Calculations on hexagonal Ni2Ge (No. 194) (+1% (11-20) biaxial strain) with HISS yield a cell volume per atom of 11 Å^3/atom.

With MACE-MPA-0 (machine-learned potential), we obtain for BeZnSnPbAs4 (I-4) a cell volume per atom of 25 Å^3/atom.

With PBEsol, we obtain for cubic AlB3N4 (No. 215) (-1.5% uniaxial deformation along [110]) a cell volume per atom of 7 Å^3/atom.

With HSE06, we obtain for Ba2Sr2P2O (I4/mmm) (+2% biaxial strain in the (001) plane) a cell volume per atom of 29 Å^3/atom.

Calculations on tetragonal V4W2ZrHfGe4 (No. 107) with vdW-DF3-opt2 yield a cell volume per atom of 15 Å^3/atom.

With PBEsol, we obtain for trigonal Ca3STe2 (No. 164) a cell volume per atom of 28 Å^3/atom.

With r2SCAN, we obtain for Pb3Se2Te (P-3m1) a cell volume per atom of 31 Å^3/atom.

Calculations on Al2AsBi (R3m) with PBEsol yield a cell volume per atom of 27 Å^3/atom.

With r2SCAN, we obtain for Sr4PtPd (P-1) a cell volume per atom of 40 Å^3/atom.

With PBEsol, we obtain for triclinic GePb2Si2C4Sn (No. 1) a cell volume per atom of 16 Å^3/atom.

Calculations on 4H-ZnS (No. 186) (+2.4% uniaxial deformation along [11-20]) with PET-OMat-S (machine-learned potential) yield a cell volume per atom of 20 Å^3/atom. As measured, unstrained ZnS (4-layer polytype, P63mc) has a volume of 19.81 Å³/atom (diffraction).

Calculations on cubic AlPtCoMn (No. 216) with r²SCAN+rVV10 yield a cell volume per atom of 13 Å^3/atom.